Calculated properties

PBE+D3(BJ) predicts that SnZrAs2I2 (P2/m) ((100) biaxial strain, ε = +2%) has a lattice constant a of 6.429 Å, a lattice parameter b of 3.978 Å, a unit cell dimension c of 7.032 Å, a density of 5.667 g/cc, an average nearest-neighbor distance of 2.782 Å and a shortest center-to-vertex distance in the Zr coordination polyhedron of 2.715 Å.
PBE predicts that PbNi<sub>5</sub>Tb<sub>2</sub> (Cmcm, orthorhombic) has a lattice constant a of 4.100 Å, a lattice parameter b of 15.20 Å and a unit cell dimension c of 8.829 Å.
PBEsol gives RbCs<sub>5</sub>Cl<sub>6</sub> (P-3m1, trigonal) a lattice constant a of 4.832 Å, a unit cell dimension c of 23.72 Å, a density of 3.333 g/cc and an average nearest-neighbor distance of 3.410 Å.
PBEsol gives SnHfO<sub>4</sub> (Cmmm, orthorhombic) (+1% biaxial strain in the (001) plane) a lattice constant a of 6.842 Å, a lattice parameter b of 6.893 Å, a unit cell dimension c of 3.175 Å, a density of 8.012 g/cc, an average nearest-neighbor distance of 2.076 Å and a shortest center-to-vertex distance in the Sn coordination polyhedron of 2.082 Å.
PBE predicts that BaSr3Pb4 (Cm) (-0.5% biaxial strain in the (001) plane) has a lattice constant a of 10.32 Å, a lattice parameter b of 9.431 Å, a unit cell dimension c of 6.824 Å, a density of 6.638 g/cc, an average nearest-neighbor distance of 3.342 Å and a shortest center-to-vertex distance in the Pb coordination polyhedron of 3.138 Å.
PBE+D3(BJ) gives ZrHf<sub>2</sub>SSe<sub>5</sub> (P3m1, trigonal) (+1.6% biaxial strain in the (0001) plane) a lattice constant a of 3.769 Å, a unit cell dimension c of 17.93 Å, a density of 6.590 g/cc, an average nearest-neighbor distance of 2.658 Å, a shortest center-to-vertex distance in the S coordination polyhedron of 2.568 Å and a distance from sulfur to the furthest atom in its first coordination sphere of 2.568 Å.
r2SCAN predicts that Ga<sub>3</sub>In<sub>3</sub>PAs<sub>5</sub> (Pmm2, orthorhombic) (+1.5% uniaxial strain along [001]) has a lattice constant a of 4.114 Å, a lattice parameter b of 12.32 Å, a unit cell dimension c of 5.965 Å, a density of 5.269 g/cc, an average nearest-neighbor distance of 2.491 Å and a shortest center-to-vertex distance in the Ga coordination polyhedron of 2.401 Å.
r2SCAN gives HgZn3Se2Te2 (Pmm2) (+1% biaxial strain in the (001) plane) a lattice constant a of 4.277 Å, a lattice parameter b of 4.296 Å, a unit cell dimension c of 11.93 Å, a density of 6.137 g/cc, an average nearest-neighbor distance of 2.562 Å and a shortest center-to-vertex distance in the Hg coordination polyhedron of 2.686 Å.
LDA gives Mo<sub>3</sub>TiN<sub>4</sub> (P-3m1, trigonal) a lattice constant a of 2.811 Å, a unit cell dimension c of 11.10 Å, a density of 8.568 g/cc, an average nearest-neighbor distance of 2.123 Å, a shortest center-to-vertex distance in the Ti coordination polyhedron of 2.143 Å and a distance from titanium to the furthest atom in its first coordination sphere of 2.143 Å.
PBEsol predicts that cubic potassium chromium trifluoride (at 6 GPa) has a lattice constant a of 4.033 Å, a density of 3.748 g/cc, an average nearest-neighbor distance of 2.184 Å, a shortest center-to-vertex distance in the F coordination polyhedron of 2.017 Å, a distance from fluorine to the furthest atom in its first coordination sphere of 2.017 Å and a relative change in volume ΔV/V<sub>0</sub> of -6.402 %.
r2SCAN gives rock-salt AgCl (Fm-3m) (at 4 GPa) a lattice constant a of 5.421 Å, a density of 5.975 g/cc, an average nearest-neighbor distance of 2.711 Å, a shortest center-to-vertex distance in the Ag coordination polyhedron of 2.711 Å, a distance from silver to the furthest atom in its first coordination sphere of 2.711 Å and a relative change in volume ΔV/V<sub>0</sub> of -6.370 %. Measurements on AgCl (cerargyrite, Fm-3m) at ambient pressure find a density of 5.6 g/cm³. Measurements on AgCl (cubic, Fm-3m) at ambient pressure find a = 5.55 Å.
PBE predicts that Ni<sub>2</sub>Co<sub>2</sub>GeSi<sub>3</sub> (Pm, monoclinic) (+3% biaxial strain in the (001) plane) has a lattice constant a of 5.414 Å, a lattice parameter b of 3.309 Å, a unit cell dimension c of 5.688 Å, a density of 6.391 g/cc, an average nearest-neighbor distance of 2.308 Å and a shortest center-to-vertex distance in the Ni coordination polyhedron of 2.277 Å.
PBEsol predicts that β-silver telluride (-1.5% biaxial strain in the (010) plane) has a lattice constant a of 7.715 Å, a lattice parameter b of 4.485 Å, a unit cell dimension c of 8.849 Å, a density of 8.818 g/cc, an average nearest-neighbor distance of 2.790 Å and a shortest center-to-vertex distance in the Ag coordination polyhedron of 2.785 Å. In the lab, Ag2Te (monoclinic beta phase, P21/c) shows a = 8.162, b = 4.467, c = 8.973 Å (P21/c setting, on the paper's own axes). In the lab, unstrained Ag2Te (hessite, III, monoclinic, P21/c) shows a density of 8.405 g/cm³ (298 K, X-ray density).
PBEsol predicts that stannite-type CFTSe has a lattice constant a of 5.665 Å, a unit cell dimension c of 11.08 Å, a density of 5.770 g/cc, an average nearest-neighbor distance of 2.400 Å, a shortest center-to-vertex distance in the Se coordination polyhedron of 2.360 Å and a distance from selenium to the furthest atom in its first coordination sphere of 2.640 Å. Experiment gives it a = 5.694 Å (tetragonal) and a density of 5.6 g/cm³ (tetragonal).
PBE gives SnMgSi<sub>2</sub>O<sub>7</sub> (C2, monoclinic) a lattice constant a of 6.562 Å, a lattice parameter b of 8.478 Å, a unit cell dimension c of 4.727 Å, a density of 4.043 g/cc, an average nearest-neighbor distance of 1.716 Å and a conventional unit cell angle β of 103.6 °.
rev-vdW-DF2 gives MnCl<sub>2</sub> (manganese(II) chloride) (C2/m, monoclinic) (-2% biaxial strain in the (001) plane) a lattice constant a of 6.180 Å, a lattice parameter b of 3.576 Å, a unit cell dimension c of 6.245 Å, a density of 3.211 g/cc, an average nearest-neighbor distance of 2.507 Å and a shortest center-to-vertex distance in the Cl coordination polyhedron of 2.506 Å. Experimentally, unstrained MnCl2 (hexagonal, R-3m) has a density of 2.98 g/cm³ (298 K).
LDA gives ZnMgSe<sub>2</sub> (R3m, rhombohedral) a lattice constant a of 4.041 Å, a unit cell dimension c of 19.94 Å, a density of 4.374 g/cc, an average nearest-neighbor distance of 2.448 Å, a shortest center-to-vertex distance in the Mg coordination polyhedron of 2.506 Å and a distance from magnesium to the furthest atom in its first coordination sphere of 2.553 Å.
PBE gives a free-standing 2D crystal of BP (boron phosphide) a lattice constant a of 3.212 Å, an average nearest-neighbor distance of 1.855 Å and a thickness t measured between outermost atomic centres of 0.000 Å.
PBE gives Cu<sub>3</sub>MgS<sub>4</sub> (P4mm, tetragonal) (at 4 GPa) a lattice constant a of 6.292 Å, a unit cell dimension c of 3.494 Å, a density of 4.120 g/cc, an average nearest-neighbor distance of 2.333 Å, a shortest center-to-vertex distance in the S coordination polyhedron of 2.278 Å and a distance from sulfur to the furthest atom in its first coordination sphere of 2.295 Å.
PBE predicts that In<sub>3</sub>NPAs (Cm, monoclinic) (-0.8% uniaxial strain along [001]) has a lattice constant a of 13.49 Å, a lattice parameter b of 4.051 Å, a unit cell dimension c of 5.636 Å, a density of 5.509 g/cc, an average nearest-neighbor distance of 2.344 Å and a shortest center-to-vertex distance in the P coordination polyhedron of 2.552 Å.
PBE+U predicts that ZnV<sub>3</sub>YO<sub>8</sub> (Cc, monoclinic) has a lattice constant a of 6.010 Å, a lattice parameter b of 10.47 Å, a unit cell dimension c of 10.04 Å and a conventional unit cell angle β of 90.50 °.
PBE gives Ti<sub>2</sub>Zr<sub>2</sub>Si<sub>3</sub>Ge (Pm, monoclinic) a lattice constant a of 5.220 Å, a lattice parameter b of 3.708 Å, a unit cell dimension c of 7.395 Å, a density of 5.392 g/cc, an average nearest-neighbor distance of 2.560 Å and a conventional unit cell angle β of 110.6 °.
r2SCAN gives Ga<sub>2</sub>NAs (Cm, monoclinic) (-1% biaxial strain in the (001) plane) a lattice constant a of 13.25 Å, a lattice parameter b of 3.554 Å, a unit cell dimension c of 8.644 Å, a density of 5.799 g/cc, an average nearest-neighbor distance of 2.115 Å and a shortest center-to-vertex distance in the Ga coordination polyhedron of 1.939 Å.
PBE predicts that gamma-molybdenum monocarbide (P-6m2, hexagonal) (at 3 GPa) has a lattice constant a of 2.908 Å, a unit cell dimension c of 2.821 Å, a density of 8.678 g/cc, an average nearest-neighbor distance of 2.193 Å, a shortest center-to-vertex distance in the Mo coordination polyhedron of 2.193 Å and a distance from molybdenum to the furthest atom in its first coordination sphere of 2.193 Å. Measurements on MoC (γ, WC type, P-6m2) at ambient pressure find a = 2.9, c = 2.82 Å (phase in sintered diamond-Mo composite, X-ray diffraction). Measurements on MoC (γ, hexagonal, P-6m2) at ambient pressure find a density of 8.7 g/cm³.
PBEsol gives Fe3CoNi (R3m) a lattice constant a of 2.457 Å, a unit cell dimension c of 30.52 Å, a density of 8.906 g/cc, an average nearest-neighbor distance of 2.451 Å, a shortest center-to-vertex distance in the Co coordination polyhedron of 2.441 Å and a distance from cobalt to the furthest atom in its first coordination sphere of 2.481 Å.
PBE predicts that CdMgS<sub>2</sub> (P3m1, trigonal) (+1.5% uniaxial strain along [11-20]) has a lattice constant a of 4.112 Å, a unit cell dimension c of 6.638 Å, a density of 3.394 g/cc, an average nearest-neighbor distance of 2.494 Å, a shortest center-to-vertex distance in the S coordination polyhedron of 2.472 Å and a distance from sulfur to the furthest atom in its first coordination sphere of 2.563 Å.
PBEsol predicts that a 2D slab of Bi2SSeTe has a lattice constant a of 4.158 Å, an average nearest-neighbor distance of 2.878 Å and a thickness t measured between outermost atomic centres of 7.122 Å.
PBEsol gives hexagonal diamond Si (P63/mmc) a lattice constant a of 3.826 Å, a unit cell dimension c of 6.326 Å, a density of 2.326 g/cc, an average nearest-neighbor distance of 2.348 Å, a shortest center-to-vertex distance in the Si coordination polyhedron of 2.348 Å and a distance from silicon to the furthest atom in its first coordination sphere of 2.366 Å. Experimentally, it has a = 3.8, c = 6.28 Å (δ, hP4, metastable, decompressed from β-Si). Experimentally, Si (Fd-3m) has a density of 2329 kg/m³ (293 K).
PBEsol gives AlGa<sub>7</sub>N<sub>8</sub> (P3m1, trigonal) (-2% biaxial strain in the (0001) plane) a lattice constant a of 3.109 Å, a unit cell dimension c of 20.85 Å, a density of 5.966 g/cc, an average nearest-neighbor distance of 1.913 Å, a shortest center-to-vertex distance in the Al coordination polyhedron of 1.889 Å and a distance from aluminum to the furthest atom in its first coordination sphere of 1.894 Å.
PBEsol predicts that orthorhombic zinc monoantimonide (Pbca, orthorhombic) (at 8 GPa) has a lattice constant a of 5.912 Å, a lattice parameter b of 7.449 Å, a unit cell dimension c of 7.741 Å, a density of 7.292 g/cc, an average nearest-neighbor distance of 2.541 Å and a shortest center-to-vertex distance in the Sb coordination polyhedron of 2.541 Å. Measurements on ZnSb (Pbca) at ambient pressure find a density of 6.33 g/cm³ (300 K). Measurements on ZnSb (orthorhombic ZnSb, Pbca) find a = 6.205, b = 7.746, c = 8.103 Å (300 K, powder XRD, on the paper's own axes).
rev-vdW-DF2 gives SiC (silicon carbide) (P3m1, trigonal) (at 0.5 GPa) a lattice constant a of 2.793 Å, a unit cell dimension c of 9.781 Å, a density of 3.024 g/cc, an average nearest-neighbor distance of 1.792 Å, a shortest center-to-vertex distance in the Si coordination polyhedron of 1.766 Å and a distance from silicon to the furthest atom in its first coordination sphere of 1.978 Å. In the lab, SiC (phase not stated) at ambient pressure shows a density of 3.2 g/cm³ (fiber).
PBE predicts that PdCoSi<sub>2</sub> (P2<sub>1</sub>, monoclinic) has a lattice constant a of 4.640 Å, a lattice parameter b of 4.663 Å, a unit cell dimension c of 4.654 Å, a density of 7.309 g/cc, an average nearest-neighbor distance of 2.400 Å and a conventional unit cell angle β of 91.84 °.